DFT results

With r2SCAN+D3(BJ), we obtain for InGaAl2As2Sb2 (space group Fmm2) (remark: doubtful: it includes the strain energy of another functional's geometry) a formation enthalpy of -0.33 eV/atom. Calculations on a C-for-N substitution (site 3 of 6) in GaSc2Al3N6 (space group Amm2) (x_C = 8.33%) with DFT-HSE06 (remark: doubtful: the moment doesn't fit the electron count, so bands are partly filled on this k-mesh) yield a theoretical largest spacing between adjacent energy levels near the Fermi level of 1.846 eV, a theoretical gap between the highest occupied and lowest unoccupied levels of 0.000 eV, a net magnetic moment of the simulation cell (spin only) of 0.751 Bohr magnetons and a maximum local spin moment of 0.227 Bohr magnetons. With DFT-PBEsol, we obtain for the (100) surface of TaMo (space group Cmmm) (8.0 Å film) a work function of 3.99 eV. Calculations on cubic barium zirconate (space group Pm-3m) with MACE-MPA-0 (machine-learned potential) yield a Voigt–Reuss–Hill shear modulus of 85.45 GPa, an E_Hill of 215.3 GPa, a single-crystal elastic constant C11 of 285.0 GPa, a single-crystal elastic constant C12 of 81.84 GPa, a single-crystal elastic constant C44 of 76.11 GPa and a ν_VRH of 0.260. When it is measured, the shear modulus is 103 GPa (cubic perovskite), the Young's modulus is 243 GPa and the Poisson's ratio is 0.31. Calculations on MgSc7 (space group P-6m2) with PET-MAD-S 1.6 (machine-learned potential) yield a cell volume per atom of 24.8 Å³ per atom. Calculations on Ru2Al3(001) (space group I4/mmm) (14.3 Å thick film) with optB86b-vdW (remark: doubtful) yield a near-Fermi-level density of states (DOS, window half-width ≈ 0.2 eV) of 0.203 states/eV per atom. Calculations on a neutral Zr vacancy (site 2 of 2) in HfZr2Ti3N6 (space group P1) (36-atom cell) with r2SCAN+SOC yield a near-Fermi-level density of states (DOS, window half-width ≈ 0.4 eV) of 0.331 states/eV per atom. With DFT-PBEsol, we obtain for In4AlP2As3 (space group I-4m2) a single-crystal elastic constant C13 of 49.43 GPa, a single-crystal elastic constant C33 of 89.55 GPa and a single-crystal elastic constant C44 of 40.92 GPa. Calculations on GaAl5As5P (space group Pm) with DFT-PBEsol (remark: doubtful: it includes the strain energy of another functional's geometry) yield a formation enthalpy of -0.41 eV/atom. Calculations on a neutral missing Al atom (site 2 of 2) in Al2BAs3 (space group P3m1) (24-atom supercell, referenced to the pure elements) with DFT-r2SCAN (remark: doubtful: it includes the strain energy of another functional's geometry) yield a defect formation enthalpy ΔHf of 3.46 eV. Calculations on niccolite (nickel arsenide) with DFT-r2SCAN yield a cell volume per atom of 14.1 Å³ per atom. When NiAs (P63/mmc) is measured, the volume is 14.07 Å³/atom (diffraction). With HSE06@PBE, we obtain for GaAlAsSb (space group P3m1) a theoretical smallest valence-to-conduction band gap at the same k-point of 0.874 eV. Calculations on ScTaO4 (space group C2/m) with DFT-PBEsol yield a CBM effective mass of 0.93 m0. With DFT-PBEsol, we obtain for a neutral missing Ta atom in Cd2Ta2O7 (cadmium pyrotantalate) (space group Fd-3m) (44-atom supercell, referenced to the pure elements) a defect formation enthalpy ΔHf of 17.81 eV. With optB88-vdW, we obtain for an As-for-Se substitution in rock-salt lead selenide (1/16 substitution) (remark: doubtful) a substitution energy E_sub of 1.52 eV. Calculations on In2ScAlAs4(11-20) (space group P3m1) (6.3 Å thick film) with DFT (LDA) yield a conduction band minimum below the vacuum level of 4.19 eV. With DFT-PBEsol, we obtain for Zn substituting for Ga in Mo6GaAl (space group Pm-3) (1 in 4) a unit cell dimension a of 4.911 Å, a ⟨d⟩ from the doped site to its 12 NNs of 2.741 Å and a relative change in mean atomic volume of -0.101 %. With DFT (LDA), we obtain for WMoSi4 (space group C2/m) an incompressibility of 231 GPa. Calculations on Li2VAlO4(100) (space group Pmmn) (6.0 Å thick film) with DFT-PBEsol yield a conduction band minimum below the vacuum level of 2.41 eV. With DFT-PBEsol, we obtain for a neutral F interstitial in ZnCo2S4 (space group Fd-3m) (28-atom cell) (remark: doubtful: the moment doesn't fit the electron count, so bands are partly filled on this k-mesh) a net magnetic moment of the simulation cell (spin only) of 0.785 Bohr magnetons and a maximum local spin moment of 0.554 Bohr magnetons. With DFT-PBE, we obtain for PtCuAl3 (space group P3m1) a unit cell dimension a of 4.235 Å, a lattice parameter c of 5.073 Å, a ρ_calc of 7.156 g/cm³, a nearest-neighbor distance averaged over all atoms of 2.492 Å and a shortest interatomic distance d_min of 2.457 Å. With DFT-PBEsol, we obtain for the (001) surface of TiO2-II (space group Pbcn) (12.2 Å film) a theoretical smallest valence-to-conduction band gap at the same k-point of 2.437 eV. In the lab, bulk TiO2 (anatase, I41/amd) shows a smallest direct gap of 3.5 eV. Calculations on a Zn-for-In substitution in InAs (indium arsenide) (space group Imm2) ((110)-oriented, in-plane biaxial strain of +2.25%, 1 of 16 sites doped) with DFT-PBE yield a unit cell dimension a of 4.268 Å, a lattice parameter b of 4.463 Å, a lattice parameter c of 6.312 Å, a ⟨d⟩ from the doped site to its 4 NNs of 2.542 Å and a relative change in mean atomic volume of -1.111 %. With PET-OMat-S (machine-learned potential), we obtain for a Zr-for-Hf substitution in Ti3HfCN3 (space group R3m) (1/4 substitution) a substitution energy E_sub of 0.17 eV.